Simulation summary

r2SCAN run on GaCsSCl2 in Immm, (211) surface plane finished: γ_surf = 0.08 J/m^2
r2SCAN+U run on WCa3O6 in Pc finished: ΔH_f = -3.04 eV/atom [experiment: WCa3O6 (P21/c): formation enthalpy = -2930 kJ/mol (298 K, thermochemical tables)]
r2SCAN+rVV10 run on BiSb in Fm-3m finished: G-modulus = 30 GPa, Young's modulus = 78 GPa
HSE06 run on InAl3As4 in P-43m, temperature: 300 finished: maximum directional lattice thermal conductivity κ_lat at T = 300 K (BTE with HSE06 force constants) = 31.21 W/(m·K), mean lattice contribution to the thermal conductivity at 300 K with all elements monoisotopic (Boltzmann equation, HSE06) = 31.30 W/(m·K), relative contribution of four-phonon processes to the scattering of heat-carrying modes at 300 K, from the Boltzmann transport equation with HSE06 = 12.7 %, mean free path above which phonons carry half of the heat at 300 K (Boltzmann transport, HSE06) = 291.1 nm, a-axis lattice thermal conductivity at 300 K (BTE, HSE06) = 31.21 W/(m·K), b-axis lattice thermal conductivity at 300 K (HSE06, phonon BTE) = 31.21 W/(m·K)
r2SCAN run on CoReB in Pnma finished: cell volume per atom = 9.8 A^3/atom [experiment: volume = 9.94 Å³/atom (diffraction)]
Boltzmann equation in r2SCAN run on Gd2Si2O7 in C2/m, temperature: 300 (remark: without scattering by spins) finished: isotropic average of the lattice thermal conductivity at 300 K at the r2SCAN level = 6.2 W/(m·K), r2SCAN BTE phonon thermal conductivity κ_ph in the direction of poorest heat conduction at 300 K = 4.43 W/(m·K), ratio of largest to smallest principal lattice thermal conductivity at 300 K from the phonon Boltzmann equation at the r²SCAN level = 1.82
r2SCAN+rVV10 run on SOF2 in Pmn21, (120) surface plane finished: γ_surf = 0.10 J/m^2
r2SCAN+rVV10 run on RbTiO10N3 in P21 finished: cell volume per atom = 13.9 A^3/atom
r2SCAN run on Ge4Mo3N9 in P63/mmc finished: net spin moment = 0.00 μ_B/atom
r2SCAN run on InAu2Sb in P-6m2 finished: G-modulus = 24 GPa, Young's modulus = 66 GPa
r2SCAN run on Ru2NiTe6 in P-3 finished: ΔH_f = -0.30 eV/atom
r2SCAN+DMFT at 600 K with no U on the anions, paramagnetic run on O3-TiNaO2, double counting: following, bands: r2scan, kelvin: 600, wavelength: 633 finished: lowest plasmon energy (DMFT, best-conducting or mean polarization) = 1.96 eV